DFT results

## V<sub>9</sub>Mo<sub>2</sub> in C2/m, no. 12
PET-OMat-S (machine-learned potential) results
polycrystalline shear modulus in the Voigt-Reuss-Hill approximation: 23.13 GPa
Hill-averaged Young's modulus: 66.54 GPa
Voigt-Reuss-Hill Poisson ratio ν<sub>VRH</sub>: 0.439
v<sub>L</sub> (polycrystal): 5.466 km/s
v<sub>t</sub> (polycrystal): 1.805 km/s
Debye temperature from elastic wave velocities: 254.8 K

## LaAuAl in Imm2, no. 44, neutral La vacancy (V<sub>La</sub>) (12-fold site), 24-atom simulation cell, with respect to the elemental phases
hybrid DFT (HSE06) results
remark: doubtful: it includes the strain energy of another functional's geometry
E<sub>f</sub>: 3.35 eV

## Co<sub>2</sub>Ni<sub>3</sub> in I4/mmm, no. 139, (110) facet, film thickness 3.4 Å
DFT (PBEsol) results
near-Fermi-level density of states (DOS, window half-width ≈ 0.2 eV): 1.439 states/eV per atom
spin polarisation of the electronic states near the Fermi level: -76.72 %
largest atomic spin magnetic moment: 1.887 μB

## Ni<sub>9</sub>ZnSb<sub>2</sub> in P4/mmm, no. 123, substitutional Sn on the Zn site (Sn<sub>Zn</sub>), substitution level 1/4
DFT (PBEsol) results
energy of substitution: -0.32 eV

## monoclinic TaTe<sub>2</sub> in C2/m, no. 12, substitutional La on the Ta site (La<sub>Ta</sub>) (site 2 of 2), with 5.56% lanthanum
r2SCAN+D3(BJ) results
remark: doubtful: the cells may differ in a second way, such as a distortion that only some of them made, so their differences needn't come from the stated change
near-Fermi-level density of states (DOS, window half-width ≈ 0.4 eV): 0.403 states/eV per atom

## Ca<sub>2</sub>NbPt<sub>3</sub>Ge<sub>4</sub> in P-4m2, no. 115, neutral H at an interstitial site (H<sub>i</sub>), 30-atom simulation cell, with respect to the elemental phases
optB88-vdW results
remark: doubtful: it includes the strain energy of another functional's geometry
E<sub>f</sub>: 0.29 eV

## Mg2RhSi in P63/mmc, (10-10) surface, 7.2 Å film
hybrid DFT (HSE06) results
electron work function: 3.74 eV

## eulytine (Bi<sub>4</sub>Si<sub>3</sub>O<sub>12</sub>), substitutional Sb on the Bi site (Sb<sub>Bi</sub>), substitution level 1/8
AM05 results
remark: doubtful: it includes the strain energy of another functional's geometry
energy of substitution: 0.03 eV

## La<sub>3</sub>NbO<sub>7</sub> in Cmcm, no. 63, neutral Nb vacancy (V<sub>Nb</sub>), 44-atom simulation cell, with respect to the elemental phases
SevenNet-l3i5+D3(BJ) (machine-learned potential) results
E<sub>f</sub>: 16.08 eV

## CrAlSe<sub>3</sub> in P2<sub>1</sub>/m, no. 11, ultrathin sheet, 2 monolayers
rVV10 results
valence band maximum below the vacuum level: 5.71 eV

## Mg<sub>4</sub>Pt<sub>2</sub>GaGe in P-6m2, no. 187
rMS-RPBEl results
theoretical electronic band gap: 0.00 eV

## Ti<sub>3</sub>S<sub>4</sub>Se<sub>2</sub> in P3m1, no. 156, neutral S vacancy (V<sub>S</sub>) (site 1 of 4), 36-atom simulation cell, with respect to the elemental phases
HSE06+D3(BJ) results
remark: doubtful: it includes the strain energy of another functional's geometry
E<sub>f</sub>: 3.62 eV

## InAl<sub>5</sub>N<sub>3</sub>As<sub>3</sub> in Cm, no. 8, substitutional Se on the As site (Se<sub>As</sub>) (site 2 of 3), substitution level 1/9
DFT (r2SCAN) results
unit-cell edge length a: 13.27 Å
length of lattice vector b: 3.623 Å
c-axis lattice parameter: 8.632 Å
average distance from the dopant site to its 4 nearest neighbors: 2.478 Å
relative variation of the volume per atom: 0.420 %

## ZrPtGe in Pnma, no. 62, (001) facet, film thickness 15.3 Å
mBEEF results
electron work function: 4.10 eV

## Nb<sub>4</sub>B<sub>2</sub>SnS in Amm2, no. 38
DFT (r2SCAN) results
remark: doubtful: the average over energy may be far from the value at the Fermi level itself, and can even change the other way
near-Fermi-level density of states (DOS, window half-width ≈ 0.4 eV): 0.390 states/eV per atom

## kesterite-type CZGS, Pb<sub>Zn</sub> defect, site fraction 1/5
GW (G0W0 from r2SCAN) results
remark: doubtful: the step to a band edge, which was taken from another method's bands, may not hold here
theoretical widest gap in the density of states around E<sub>F</sub>: 1.399 eV
theoretical energy gap between occupied and unoccupied states: 1.399 eV
observed: undoped Cu2ZnGeS4 (I-4): band gap 2.07 eV (300 K, optical transmission)